Computed values

At the vdW-DF-cx level, rhombohedral AgLiTaNbO₆ (No. 146) shows a calculated band gap of 1.96 eV.

According to PET-OMat-S (machine-learned potential), trigonal Mg₂SbCl (No. 156) (remark: without LO-TO splitting) has a highest optical phonon frequency at Γ of 311 cm^-1.

At the PBEsol level, trigonal InAlN₂ (No. 156) (3 GPa) (remark: without LO-TO splitting) shows a highest optical phonon frequency at Γ of 725 cm^-1.

At the SevenNet-0 (machine-learned potential) level, SnSiO4 (Pnc2) (remark: doubtful: it relaxed to a cell whose proportions differ from the given one's by over 8%) shows a lowest optical-branch frequency at the BZ center (negative for an imaginary mode) of 131.9 cm^-1.

According to HSE06@PBE, rhombohedral GaBAsP (No. 160) has a calculated band gap of 1.37 eV.

At the r2SCAN level, BaSrAsCl (P4/mmm) shows an average volume per atom of 33.0 Å^3/atom.

According to PBE, orthorhombic nickel monosilicide (No. 62) has an average volume per atom of 12.2 Å^3/atom. In the lab, it shows a volume of 12.10 Å³/atom (diffraction).

At the MACE-MPA-0+D3(BJ) (machine-learned potential) level, Cs2HgS2O6 (R-3m) shows a B0 of 37 GPa.